Simulation summary

LDA run on GaP in R-3m finished: electron effective mass m* = 0.26 m₀; vs lab value: GaP (F-43m): electron mass = 0.25 m_e (n-type, cyclotron mass, B along [100], pulsed-field cyclotron resonance)
LDA run on ordered MgSe₀.₄Te₀.₆ in R3̄m finished: reciprocal of the direction-averaged inverse hole effective mass = 0.349 m₀
LDA run on BaZrO2Se in P4/mmm finished: calculated bandgap energy = 1.59 eV
TPSS run on Ru6 Ta5 Ti1 in P2/m, under an applied pressure of 12 GPa finished: average DOS within approximately ±0.4 eV of the Fermi level = 0.583 states/eV per atom
r2SCAN run on Ge1 N8 Si3 Sn2 in Pm, ε_[001] = -1.2%, uniaxial finished: calculated Eg (direct) = 2.248 eV
PBE run on ZrSn3S8 in R-3m (remark: doubtful: it includes the strain energy of another functional's geometry) finished: heat of formation = -0.62 eV atom⁻¹
CHGNet 0.3.0+D3(BJ) (machine-learned potential) run on λ-manganese dioxide, -1.5% (001) biaxial strain finished: volume per atom = 11.3 Å³/atom; vs lab value: unstrained MnO2 (P42/mnm): volume = 9.30 Å³/atom (diffraction)
PET-OMat-S (machine-learned potential) run on Cd1 Fe1 Ni1 Pb1 in P4mm finished: elastic stiffness constant C44 = 10.25 GPa, Poisson's ratio (Voigt–Reuss–Hill average) = 0.430, longitudinal sound velocity vl (polycrystalline) = 2.933 km/s, transverse sound velocity vt of the polycrystalline aggregate = 1.029 km/s, ΘD (elastic) = 134.4 K
PBE run on YScGaN3 in Pm finished: heat of formation = -1.11 eV atom⁻¹
PBE run on Cd1 O6 Pt1 Sr3 in R3̄c finished: volume per atom = 14.7 Å³/atom; vs lab value: volume = 14.14 Å³/atom (293 K, diffraction)
Stillinger-Weber (force field) run on Hg1 S2 Se1 Zn2 in P3m1 finished: bulk modulus B = 77 GPa
MACE-MPA-0 (machine-learned potential) run on Fe2PtNi in P2/m (remark: without LO-TO splitting) finished: maximum zone-center phonon frequency (no LO-TO splitting) = 248 cm^-1
PET-MAD-S 1.6 (machine-learned potential) run on ordered Sn₀.₅Si₀.₅O₂ in Pmn2₁ finished: volume per atom = 9.9 Å³/atom
SCAN run on Al3 As3 Mn6 Zr1 in P6̄m2, +1.5% (0001) biaxial strain finished: average DOS within approximately ±0.4 eV of the Fermi level = 0.391 states/eV per atom, spin polarization P close to the Fermi level = -19.81 %, maximum local spin moment = 2.463 Bohr magnetons
PBE run on ordered Cd₀.₂₅Zn₀.₇₅O in Amm2 finished: ρ = 5.786 g cm⁻³, mean nearest-neighbor separation = 2.021 Å, a = 3.337 Å, lattice parameter b = 6.728 Å, lattice parameter c = 9.525 Å, average nearest-neighbor distance at the 4-coordinate O site = 2.058 Å
PBEsol run on Al2 Co6 Fe3 In1 in Immm, -3.6% (001) biaxial strain finished: volume per atom = 11.1 Å³/atom
HSE06@PBE run on tetragonal zirconia, +2% strain along [100], no Poisson relaxation finished: calculated Eg (direct) = 6.039 eV; vs lab value: ZrO2 (tetragonal, P42/nmc): smallest direct gap = 5.87 eV (film, nanostructure, 5 nm layers in Al2O3 nanolaminate, Al2O3 absorption subtracted, optical transmission and reflection)
HSE06@PBE run on ordered Ga₁.₅Al₀.₅O₃ in Cm finished: calculated bandgap energy = 4.47 eV; vs lab value: Ga1.5Al0.5O3 (alloy, monoclinic beta, C2/m): band gap = 5.15 eV (film, XPS energy loss onset)
PBE run on titanium disilicide in Fm3̄m (remark: doubtful: it includes the strain energy of another functional's geometry) finished: heat of formation = 0.15 eV atom⁻¹; vs lab value: TiSi2 (Fddd): formation enthalpy = -160 kJ/mol (mass spectrometry)
PBE run on Au1 Hg1 Sn8 in C222, ε_[100] = -1.6%, uniaxial finished: a = 6.646 Å, lattice parameter b = 12.12 Å, lattice parameter c = 6.747 Å, ρ = 8.232 g cm⁻³, mean nearest-neighbor separation = 2.930 Å, distance from mercury to the closest atom in its first coordination shell = 3.015 Å
PBE run on Ga1 In1 O3 in P6₃/mmc finished: heat of formation = -1.69 eV atom⁻¹
PBE run on Tl in P63/mmc, -1% biaxial strain in the (0001) plane finished: a = 3.581 Å, d_max from Tl to its first coordination shell = 3.581 Å; vs lab value: unstrained Tl (hcp, P63/mmc): a = 3.46, c = 5.52 Å (298 K)
PBE run on Na2PtO6 in R-3, at 1.5 GPa finished: calculated Eg (direct) = 1.405 eV
SevenNet-0 (machine-learned potential) run on Hg1 Se6 Zn5 in P3m1 finished: volume per atom = 24.7 Å³/atom
PET-OMat-S (machine-learned potential) run on Ni3 Ru1 Si4 in R3 finished: bulk modulus B = 199 GPa
r2SCAN run on indium antimonide-IV in Cmcm finished: volume per atom = 28.7 Å³/atom; vs lab value: InSb (F-43m): volume = 34.12 Å³/atom (diffraction)
revTPSS run on Ge1 Pd6 Si2 in P6̄2m (remark: doubtful: it includes the strain energy of another functional's geometry) finished: relative energy vs. P6̄ ordering = 35.80 meV/atom
TASK run on ordered W₀.₅Mo₀.₅Se₂ in P6̄m2 finished: electron effective mass m* = 0.54 m₀
HSE06 run on ordered CdSe₀.₅Te₀.₅ in P3m1 finished: calculated bandgap energy = 0.80 eV
LDA run on Cr3 Ge1 in Cmmm finished: average DOS within approximately ±0.2 eV of the Fermi level = 0.891 states/eV per atom, average Fermi velocity = 3.131 10⁵ m/s
r2SCAN run on Ba2ZrTiO6 in P4/mmm finished: volume per atom = 13.8 Å³/atom
LDA run on Na2TaNbO6 in C2 (remark: doubtful: it includes the strain energy of another functional's geometry) finished: heat of formation = -2.84 eV atom⁻¹